DFT results

According to PET-OMAD-S (machine-learned potential), BeAsP (Pna2_1) has a minimum optical phonon frequency ω_min at the Γ point (imaginary modes negative) of 87.52 cm⁻¹.

According to PBEsol, AgRaSF (P4/nmm) has a minimum optical phonon frequency ω_min at the Γ point (imaginary modes negative) of 46.98 cm⁻¹.

As measured, FeNi3 (Pm-3m) has a volume of 11.14 Å³/atom (diffraction). At the HSE06 level, FeNi3 (I4/mmm) shows an atomic volume of 11.2 Å3/atom.

At the LAK level, the Nb-W-Co-Pt compound Nb2WCo4Pt (Pmmm) shows a density of states within about 0.2 eV of the Fermi energy of 0.678 states/eV per atom.

At the SevenNet-0 (machine-learned potential) level, Be7CdS5Se3 (P3m1) shows a K0 of 72 GPa.

According to PET-OMat-S (machine-learned potential), the U-Pd-Bi compound UPdBi2 (P4/nmm) has a Hill shear modulus of 21.49 GPa, a Young's modulus E in the Hill approximation of 58.18 GPa, an elastic stiffness constant C11 of 90.32 GPa, an elastic stiffness constant C12 of 60.54 GPa, an elastic stiffness constant C13 of 48.30 GPa and an elastic stiffness constant C33 of 100.5 GPa.

According to PBEsol, the Mg-Hf-Zn-Cd compound MgHfZnCd (Cm) has an atomic volume of 18.7 Å3/atom.

According to r2SCAN, Rb2UO4 (Cmmm) has a density ρ of 4.702 g/cm3, an average nearest-neighbour interatomic distance of 2.276 Å, a unit cell dimension a of 8.525 Å, a length of lattice vector b of 11.04 Å, a cell length c of 3.548 Å and a ⟨dNN⟩ (Rb site, 6-fold coordination) of 2.892 Å.

At the r2SCAN level, the Pd-Cu-In compound Pd2CuIn (P4/mmm) ((110) plane strained biaxially by +1%) shows an out-of-plane strain ε⊥ for the (110) orientation of -0.889 %.

According to r2SCAN, the strontium tin oxide SrSnO3 (Imma) (+3.6% strain along the [010] axis, no transverse cell relaxation) (remark: doubtful) has a hole effective mass mh* harmonically averaged over directions of 1.699 m_e.

According to G0W0+BSE, NaHCl2 (Pnnm) (+3% strain applied along the [010] axis) has an EB of the lowest-lying direct exciton of 0.997 eV, an energy of the first bright exciton of 7.288 eV and a refractive index at λ = 589 nm from the Bethe–Salpeter equation of 1.644.

At the SevenNet-l3i5 (machine-learned potential) level, the Pd-Ni-Sn compound PdNiSn (P4/nmm) shows an atomic volume of 16.3 Å3/atom.

According to PBEsol, WIrCoCu (F-43m) (remark: doubtful) has a net magnetization of 0.26 μ_B/atom.

According to PBEsol, ordered PbCd3Se2Te1.5S0.5 (Fmm2) has an atomic volume of 32.3 Å3/atom.

According to r2SCAN, BaPb3O4 (P-62c) has an electron effective mass of 0.34 m_e.

According to OFR2, the Y-Ti-Co compound Y3TiCo8 (R3m) (remark: doubtful) has an electron spin polarization in an energy window around EF of -43.92 % and a max. atomic spin moment ms of 1.255 μB.

According to PBEsol, the barium strontium yttrium oxide BaSrY2O5 (P-1) (P-1-ordered, unlike-pair fraction 100%) has an electron effective mass of 0.72 m_e.

At the PET-OMat-S (machine-learned potential) level, the Mg-Pt-Ni-In compound MgPtNiIn (F-43m) shows an elastic stiffness constant C11 of 118.1 GPa, an elastic stiffness constant C12 of 122.6 GPa and an elastic stiffness constant C44 of 67.99 GPa.

According to r2SCAN, CsCl-type MnNi (+2% strain along the [001] axis, no transverse cell relaxation) has a net magnetization of 2.42 μ_B/atom.

At the LAK level, V2Mn3Al (P4/mmm) (remark: doubtful) shows a net magnetization of 0.75 μ_B/atom.

At the GW (G0W0 from PBEsol) level, the gold vanadium fluoride AuVF6 (R-3) (+1% strain applied along the [0001] axis) shows a theoretical energy band gap of 2.47 eV.

According to PET-OMat-S (machine-learned potential), Sn4CuLiScHf (Pmm2) (remark: without LO-TO splitting) has a highest-frequency Γ mode without LO–TO splitting of 426 cm⁻¹.

At the r2SCAN level, the Hf-Ru-Zn compound Hf3Ru4Zn (R-3m) shows a minimum optical phonon frequency ω_min at the Γ point (imaginary modes negative) of 96.79 cm⁻¹.

At the HSE06 level, CsZnCdBO3Cl2 (R3) (at 1 GPa) shows an atomic volume of 24.4 Å3/atom.